DFT results

We ran DFT-r2SCAN on Fe3Ge (Pm-3n) and found that its density of states within about 0.2 eV of the Fermi energy is 0.379 states/eV per atom, its spin polarization around the Fermi energy is -29.78 % and its maximum local spin moment is 2.750 μB. When Fe3Ge (Pm-3m) is measured, the ordered moment is 2.2 μB (for Fe, by magnetisation measurements).
We ran DFT-PBEsol on monoclinic Si2CO6 (C2, #5) (ε_biax = +1.5% in the (001) plane, all other strains zero) and found that its lowest zone-center optical phonon frequency (negative if imaginary) is 123.4 1/cm, its mean clamped-ion dielectric constant is 2.757 and its polarization-averaged long-wavelength refractive index is 1.661.
We ran PET-MAD-S 1.6 (machine-learned potential) on hexagonal LaAg3Al2 (P6/mmm, #191) and found that its formation energy per atom is -0.30 eV per atom.
When tetragonal ordered CuGa0.2Al0.8 (P4/mmm, #123) is calculated with DFT-r2SCAN, the crystal density is 6.278 g/cm³, the avg. NN distance rNN is 2.575 Å, the cell parameter a is 3.092 Å, the unit cell dimension c is 13.71 Å and the mean Cu-site bond distance (CN = 8) is 2.580 Å.
We ran MACE-MPA-0 (machine-learned potential) on trigonal BaRhBiO6 (P-31c, #163) and found that its formation energy per atom is -1.43 eV per atom.
We ran WC on PbSrSTe (R3m) and found that its cell volume per atom is 30.4 Å³ per atom.
We ran r2SCAN+rVV10 on ThCr2Si2-type BaRh2As2 and found that its density of states within about 0.2 eV of the Fermi energy is 0.660 states/eV per atom.
When TaNbWMo (Imm2) is calculated with PET-MAD-S 1.6 (machine-learned potential), the VRH shear modulus G is 65.77 GPa, the Hill Young's modulus EH is 174.3 GPa, the highest phonon frequency at q = 0 for the cell used in the calculation is 222.8 1/cm, the E − E(P4mm ordering) is 0.033 meV/atom, the Poisson's ratio (Voigt–Reuss–Hill average) is 0.325 and the vL (polycrystal) is 4.313 km s⁻¹. When TaNbWMo (alloy, Im-3m) is measured, the Young's modulus is 220 GPa (296 K, static compression test).
We ran rev-vdW-DF2 on rhombohedral ordered CGe0.5Si0.5 (R3m, #160) (ε_biax = -3% in the (0001) plane, all other strains zero) and found that its density of states within about 0.2 eV of the Fermi energy is 0.212 states/eV per atom, its strain-induced change in total energy is 29.11 meV/atom and its average in-plane stress (σxx + σyy)/2 (tensile > 0) is -13.39 GPa.
We ran vdW-DF-C09 on rhombohedral Ba3Sc4O9 (R-3, #148) and found that its theoretical band gap is 3.63 eV.
We ran r2SCAN+SOC on FeIn (P6/mmm) (spins parallel) and found that its density of states within about 0.2 eV of the Fermi energy is 0.521 states/eV per atom, its maximum local spin moment is 2.521 μB and its largest orbital moment magnitude on any atom is 0.053 μB.
When Co2NiSn (P4/mmm) is calculated with DFT-HSE06 (remark: doubtful: it relaxed to a cell whose proportions differ from the given one's by over 8%), the lowest zone-center optical phonon frequency (negative if imaginary) is 119.2 1/cm.
We ran DFT-r2SCAN on HFeOSe (Pm) (-1% biaxial strain in the (010) plane) and found that its density of states within about 0.2 eV of the Fermi energy is 0.207 states/eV per atom, its maximum local spin moment is 3.835 μB, its strain-induced change in total energy is 0.745 meV/atom and its average in-plane stress (σxx + σyy)/2 (tensile > 0) is -0.701 GPa.
We ran MS-PBEl on trigonal HfNbVTe6 (P3m1, #156) and found that its magnetization M is 0.18 μB per atom.
We ran BEEF-vdW on tetragonal Fe5Pt4Ni (P4/mmm, #123) ([001] axis strained uniaxially by -0.75%) and found that its theoretical band gap is 0.00 eV.
We ran DFT-PBEsol on monoclinic NaTiPO5 (C2/c, #15) and found that its formation energy per atom is -2.61 eV per atom.
We ran DFT-r2SCAN on trigonal In2Ga2PSb3 (P3m1, #156) and found that its cell parameter a is 4.361 Å, its unit cell dimension c is 14.46 Å, its crystal density is 5.334 g/cm³, its avg. NN distance rNN is 2.652 Å, its shortest P nearest-neighbour distance is 2.561 Å and its maximum distance from P to its first-shell neighbors is 2.596 Å.
We ran DFT-r2SCAN on calcite-type AlBO3 (R-3c) (remark: doubtful: two programs disagree under PBEsol) and found that its refractive index at 193 nm is 1.912 and its absorption index k at 193 nm is 0.000.
We ran PBEsol+SOC on Mn4ZrFe5 (P4/mmm) (at 6 GPa) and found that its magnetization M is 1.27 μB per atom.
We ran SevenNet-0 (machine-learned potential) on tetragonal Sr2Sc2O5 (P4/mmm, #123) ([100] axis strained uniaxially by -1%) and found that its strain-induced change in total energy is -0.117 meV/atom and its uniaxial stress (+ tensile, − compressive) is 0.218 GPa.
When Ca3GeSe4 (P4/mmm) is calculated with MACE-MPA-0 (machine-learned potential), the bulk modulus B0 is 51 GPa.
When TaZrInAl (P4mm) is calculated with DFT-HSE06, the cell volume per atom is 19.0 Å³ per atom.
We ran DFT-r2SCAN on tetragonal HgZr2Mo (P4/mmm, #123) and found that its cell volume per atom is 20.2 Å³ per atom.
When orthorhombic ordered CdS0.6Se0.4 (Immm, #71) (under +0.75% shear between [001] and [100]) is calculated with DFT-r2SCAN, the theoretical band gap is 0.21 eV.